DFT results

Formula, Space group, Case, measured, Functional, Remark, Magnetic moment per atom [μB/atom]
Co4Fe3Mn, "Cm, #8", "biaxial ε_∥ = +0.8%, (001) plane", -, PBEsol, -, 2.13
Al2CuCo2Ir, "P-4m2, #115", -, -, PBEsol, -, 0.55
K6TiCr2F18, P321, -, -, r2SCAN, -, 0.15
OsFeSr2O6, "P4/mmm, #123", -, -, PBEsol, -, 0.52
FeMnTlF6, "C2/c, #15", -, -, r2SCAN, -, 0.00
Al2Cu2Co, "R3m, #160", "biaxial ε_∥ = -1%, (0001) plane", -, PBE, -, 0.19
Li2NdIn, Fm-3m, -, -, PBE, not the ground state, 0.86
CuVCl2F, "C2/m, #12", under 4.5 GPa pressure, -, BLYP, -, 0.00
CrCo2CuO4, "C2/m, #12", "ε_biax = +1% in the (001) plane, all other strains zero", -, PBEsol, -, 0.53
CoPdSi, "Amm2, #38", -, -, revPBE, -, 0.23
Sn2CrWTe6, -, "sheet, on the lattice of Ge2CrWTe6", -, PBE, -, 0.27
GaFeMn4O7, "P6_3/mmc, #194", -, -, PBE+U, -, 0.00
Ir3Fe, "Pm-3m, #221", -, -, PBE, not the ground state, 0.79
CoMnB2, "P2_1/m, #11", -, "Co0.5Mn0.5B (alloy, Pnma): saturation moment per atom = 0.4245 μB (VSM)", SCAN, -, 0.57
FePb2TaO6, Fm-3m, "-3% uniaxial strain along [001], other dimensions held", -, PBE, not the ground state, 0.49
CuCo5, "P-62m, #189", "ε_[1-100] = +3.6%, uniaxial", -, LDA, -, 1.29
AlVAs2I2, Cm, -1.5% uniaxial strain along [010], -, PBE+D3(BJ), -, 0.14
Cu2AlCo, "P4mm, #99", -, -, PBE, -, 0.04
ZrNbNi2Ge2, Pm, -, -, PBE, -, 0.00
1T-manganese dioxide, -, -, -, PBE+D3(BJ), -, 1.00
1T-VTe2, P-3m1, -, -, HSE06, -, 0.52
VNdO3, "Pm-3m, #221", -, -, TPSS, -, 0.93
NiCoHfSi2, "I-4m2, #119", "biaxial ε_∥ = +1.2%, (110) plane", -, RPBE, -, 0.14
SrCu2B2O6, I4/mcm, -, -, LAK, not the ground state, 0.18
MnCaO2, "I4_1/amd, #141", -, -, LDA, -, 0.00
NiCo4Hf5, "P4/mmm, #123", -, -, r2SCAN+rVV10, -, 0.35
ScBiMn2O6, R3, +1.2% uniaxial strain along [0001], -, LDA, -, 0.80
FeCo2Pt, Pmm2, -, -, PBEsol, -, 1.56
NiPt2Fe, "P4/mmm, #123", "+0.75% shear, axes [100] and [001]", -, optB86b-vdW, -, 1.16
CrVO3, R3c, -, -, r2SCAN, -, 0.20
Ni2Co4Fe3Si3, "P-3m1, #164", -, -, r2SCAN, -, 1.28
Pt3Fe, Pm-3m, on the lattice of Ni3Fe, "unstrained Pt3Fe (disordered fcc, Fm-3m): saturation moment per atom = 1 μB (disordered by cold working, low temperature)", LAK, -, 1.10